Computed values

We ran SevenNet-l3i5 (machine-learned potential) on Ru (Im-3m) (remark: doubtful: the cell is unstable against strain in DFT) and found that its G_H is 43.46 GPa, its Young's modulus (Voigt–Reuss–Hill average) is 123.8 GPa, its elastic modulus C11 is 276.0 GPa, its elastic modulus C12 is 273.7 GPa and its elastic modulus C44 is 139.2 GPa. Experiment gives Ru (P63/mmc) a shear modulus of 168.6 GPa and a Young's modulus of 413.7 GPa (annealed).
When As2SeTe2 (R-3m) is calculated with PBE+D3(BJ), the G_H is 29.52 GPa, the Young's modulus (Voigt–Reuss–Hill average) is 72.44 GPa, the ΔE relative to C2/m is -75.30 meV/atom and the ν_H is 0.227.
We ran EAM (force field) on Fe2Co3Au3 (P4mm) (remark: doubtful: it relaxed to a cell whose proportions differ from the given one's by over 8%) and found that its G_H is 43.40 GPa, its Young's modulus (Voigt–Reuss–Hill average) is 120.1 GPa, its elastic modulus C11 is 245.9 GPa, its elastic modulus C12 is 126.3 GPa, its elastic modulus C13 is 164.4 GPa and its elastic modulus C33 is 171.3 GPa.
We ran LDA on marcasite-type RuAs2 (Pnnm) and found that its G_H is 114.2 GPa, its Young's modulus (Voigt–Reuss–Hill average) is 278.7 GPa, its ν_H is 0.220, its polycrystalline P-wave velocity is 6.168 km/s and its transverse wave speed c_T in a polycrystalline solid is 3.694 km/s.
We ran PET-OMat-S (machine-learned potential) on Ni4GeSi3 (R3) and found that its G_H is 34.79 GPa, its Young's modulus (Voigt–Reuss–Hill average) is 97.44 GPa, its elastic modulus C11 is 231.2 GPa, its elastic modulus C12 is 130.7 GPa, its elastic modulus C13 is 135.8 GPa and its elastic modulus C33 is 202.0 GPa.
We ran PET-OMAD-S (machine-learned potential) on HfTi3Si2Ge2 (Pmm2) and found that its G_H is 40.73 GPa, its Young's modulus (Voigt–Reuss–Hill average) is 110.3 GPa, its ν_H is 0.354, its polycrystalline P-wave velocity is 5.108 km/s, its transverse wave speed c_T in a polycrystalline solid is 2.427 km/s and its Debye temperature from elastic constants is 324.5 K.
When FeNi3B4 (Pm) is calculated with MACE-MPA-0 (machine-learned potential), the G_H is 112.8 GPa and the Young's modulus (Voigt–Reuss–Hill average) is 293.5 GPa.
When wurtzite AlAs (P63mc) (on the lattice of GaAs) is calculated with MACE-MPA-0 (machine-learned potential), the G_H is 34.55 GPa, the Young's modulus (Voigt–Reuss–Hill average) is 90.93 GPa, the elastic modulus C11 is 129.7 GPa, the elastic modulus C12 is 62.73 GPa, the elastic modulus C13 is 50.01 GPa and the elastic modulus C33 is 156.2 GPa. In the lab, unstrained AlAs (F-43m) shows a shear modulus of 42.4 GPa and a Young's modulus of 116 GPa.
We ran PET-OMat-S (machine-learned potential) on Ge7C (P3m1) and found that its G_H is 43.62 GPa, its Young's modulus (Voigt–Reuss–Hill average) is 107.2 GPa, its elastic modulus C11 is 121.2 GPa, its elastic modulus C12 is 44.02 GPa, its elastic modulus C13 is 25.44 GPa and its elastic modulus C33 is 163.4 GPa.
We ran SevenNet-0 (machine-learned potential) on YSc4N5 (R-3m) and found that its G_H is 101.3 GPa, its Young's modulus (Voigt–Reuss–Hill average) is 258.0 GPa, its elastic modulus C11 is 323.6 GPa, its elastic modulus C12 is 123.9 GPa, its elastic modulus C13 is 119.3 GPa and its elastic modulus C33 is 335.9 GPa.
When TiCo2Hg (Fm-3m) is calculated with PET-OMat-S (machine-learned potential), the G_H is 40.84 GPa, the Young's modulus (Voigt–Reuss–Hill average) is 112.6 GPa, the elastic modulus C11 is 187.0 GPa, the elastic modulus C12 is 138.8 GPa, the elastic modulus C44 is 58.10 GPa and the ν_H is 0.379.
We ran PET-MAD-S 1.6 (machine-learned potential) on BaBeS4 (P2_1/c) and found that its G_H is 21.66 GPa, its Young's modulus (Voigt–Reuss–Hill average) is 56.53 GPa, its ν_H is 0.305, its polycrystalline P-wave velocity is 4.729 km/s, its transverse wave speed c_T in a polycrystalline solid is 2.505 km/s and its Debye temperature from elastic constants is 297.4 K.
When CdTiN2 (R-3m) is calculated with PET-OMat-S (machine-learned potential), the G_H is 63.30 GPa, the Young's modulus (Voigt–Reuss–Hill average) is 170.3 GPa, the elastic modulus C11 is 360.8 GPa, the elastic modulus C12 is 127.9 GPa, the elastic modulus C13 is 99.00 GPa and the elastic modulus C33 is 293.5 GPa.
When zinc-blende SiC is calculated with LDA, the G_H is 192.2 GPa, the Young's modulus (Voigt–Reuss–Hill average) is 449.9 GPa, the E − E_WZ is -2.24 meV/atom, the ν_H is 0.171 and the theoretical Vickers hardness (H_v, empirical model) is 29.02 GPa. Experiment gives it a shear modulus of 168.3 GPa (β, cubic), a Young's modulus of 440 GPa (3C), a Poisson's ratio of 0.16 (beta, ceramic, sintered, about 93% dense) and a Vickers hardness of 2500 kgf/mm² (β, pressureless-sintered dense commercial ceramic).
When CuPt-ordered Ga2PAs is calculated with PBE, the G_H is 44.20 GPa, the Young's modulus (Voigt–Reuss–Hill average) is 109.6 GPa, the elastic modulus C11 is 136.3 GPa, the elastic modulus C12 is 41.01 GPa and the elastic modulus C13 is 32.98 GPa.
When ZnScAlO4 (Imma) (same cell size and shape as ZnGaAlO4) is calculated with r²SCAN, the G_H is 90.31 GPa, the Young's modulus (Voigt–Reuss–Hill average) is 241.6 GPa, the ν_H is 0.337, the polycrystalline P-wave velocity is 8.720 km/s and the transverse wave speed c_T in a polycrystalline solid is 4.319 km/s.
When τ-MnAl is calculated with PET-OMat-S (machine-learned potential), the G_H is 90.99 GPa, the Young's modulus (Voigt–Reuss–Hill average) is 224.2 GPa, the elastic modulus C11 is 299.5 GPa, the elastic modulus C12 is 49.72 GPa, the elastic modulus C13 is 92.12 GPa and the elastic modulus C33 is 197.4 GPa.
When Ba2CeRuO6 (Fm-3m) is calculated with SevenNet-0 (machine-learned potential), the G_H is 49.73 GPa, the Young's modulus (Voigt–Reuss–Hill average) is 131.9 GPa, the ν_H is 0.326, the polycrystalline P-wave velocity is 5.411 km/s, the transverse wave speed c_T in a polycrystalline solid is 2.748 km/s and the Debye temperature from elastic constants is 368.4 K.
We ran PBEsol on Ba2TiO4 (I4/mmm) and found that its G_H is 59.53 GPa, its Young's modulus (Voigt–Reuss–Hill average) is 152.6 GPa, its elastic modulus C11 is 216.3 GPa, its elastic modulus C12 is 78.07 GPa and its elastic modulus C13 is 69.34 GPa.
When C (Fd-3m) is calculated with non-SCC DFTB (tight binding), the G_H is 548.1 GPa, the Young's modulus (Voigt–Reuss–Hill average) is 1194 GPa, the ΔE relative to R-3 is -924.5 meV/atom, the ν_H is 0.089 and the theoretical Vickers hardness (H_v, empirical model) is 82.76 GPa. When it is measured, the shear modulus is 536 GPa (diamond, treated as isotropic solid), the Young's modulus is 1141 GPa (diamond, indenter tip), the Poisson's ratio is 0.07 (diamond, CVD) and the Vickers hardness is 10000 kgf/mm² (diamond, natural).
When Al2SeS (R3m) is calculated with PET-OMat-S+D3(BJ) (machine-learned potential), the G_H is 18.98 GPa, the Young's modulus (Voigt–Reuss–Hill average) is 47.39 GPa, the elastic modulus C11 is 99.74 GPa, the elastic modulus C12 is 29.50 GPa, the elastic modulus C13 is 10.93 GPa and the elastic modulus C33 is 31.36 GPa.
We ran PET-OMat-S (machine-learned potential) on Sn3Si5 (P3m1) and found that its G_H is 28.74 GPa, its Young's modulus (Voigt–Reuss–Hill average) is 73.81 GPa, its elastic modulus C11 is 91.49 GPa, its elastic modulus C12 is 36.27 GPa, its elastic modulus C13 is 35.97 GPa and its elastic modulus C33 is 116.5 GPa.
When HfNb3O8 (Pmmm) is calculated with MACE-MPA-0 (machine-learned potential), the G_H is 71.66 GPa, the Young's modulus (Voigt–Reuss–Hill average) is 193.7 GPa, the ν_H is 0.352, the polycrystalline P-wave velocity is 6.933 km/s, the transverse wave speed c_T in a polycrystalline solid is 3.317 km/s and the Debye temperature from elastic constants is 479.4 K.
We ran PET-OMat-S (machine-learned potential) on PtNi2CoAl2 (P4mm) and found that its G_H is 52.20 GPa, its Young's modulus (Voigt–Reuss–Hill average) is 142.2 GPa, its elastic modulus C11 is 212.8 GPa, its elastic modulus C12 is 134.5 GPa, its elastic modulus C13 is 167.4 GPa and its elastic modulus C33 is 180.4 GPa.
When cubic BaZrO3 (Pm-3m) (at 4 GPa) is calculated with PBEsol, the G_H is 103.8 GPa, the Young's modulus (Voigt–Reuss–Hill average) is 261.2 GPa, the elastic modulus C12 is 91.74 GPa, the elastic modulus C44 is 87.73 GPa and the ν_H is 0.259. When BaZrO3 (Pm-3m) at ambient pressure is measured, the shear modulus is 103 GPa, the Young's modulus is 243 GPa and the Poisson's ratio is 0.31.
When VNiSi (F-43m) is calculated with PET-OMat-S (machine-learned potential), the G_H is 72.48 GPa, the Young's modulus (Voigt–Reuss–Hill average) is 188.6 GPa, the elastic modulus C11 is 237.9 GPa, the elastic modulus C12 is 118.4 GPa and the elastic modulus C44 is 82.46 GPa.
When TiSn3S8 (R-3m) is calculated with PET-OMat-S (machine-learned potential), the G_H is 25.42 GPa, the Young's modulus (Voigt–Reuss–Hill average) is 62.23 GPa, the elastic modulus C11 is 75.54 GPa, the elastic modulus C12 is 21.02 GPa, the elastic modulus C13 is 16.53 GPa and the elastic modulus C33 is 79.07 GPa.
When TiGeSi4N8 (F-43m) is calculated with PBEsol, the G_H is 170.7 GPa, the Young's modulus (Voigt–Reuss–Hill average) is 424.2 GPa, the elastic modulus C11 is 425.7 GPa, the elastic modulus C12 is 198.6 GPa and the elastic modulus C44 is 224.4 GPa.
We ran SevenNet-0 (machine-learned potential) on SiZr2TiO8 (I-4) and found that its G_H is 47.81 GPa, its Young's modulus (Voigt–Reuss–Hill average) is 132.7 GPa, its elastic modulus C11 is 315.1 GPa, its elastic modulus C12 is 185.2 GPa, its elastic modulus C13 is 124.3 GPa and its elastic modulus C33 is 288.9 GPa.
When GeZrO3 (Pm-3m) (same cell size and shape as SnZrO3) is calculated with MACE-MPA-0 (machine-learned potential), the G_H is 37.05 GPa, the Young's modulus (Voigt–Reuss–Hill average) is 102.3 GPa, the elastic modulus C11 is 249.0 GPa, the elastic modulus C12 is 90.24 GPa, the elastic modulus C44 is 21.00 GPa and the ν_H is 0.381.
We ran PBE on NbAs (I4_1md) and found that its G_H is 86.51 GPa, its Young's modulus (Voigt–Reuss–Hill average) is 220.4 GPa, its elastic modulus C11 is 268.2 GPa, its elastic modulus C12 is 140.7 GPa, its elastic modulus C13 is 110.2 GPa and its elastic modulus C33 is 219.9 GPa.
When HfMoVC2 (R3m) is calculated with PET-OMat-S (machine-learned potential), the G_H is 116.4 GPa, the Young's modulus (Voigt–Reuss–Hill average) is 296.8 GPa, the elastic modulus C11 is 403.1 GPa, the elastic modulus C12 is 109.5 GPa, the elastic modulus C13 is 138.5 GPa and the elastic modulus C33 is 404.3 GPa.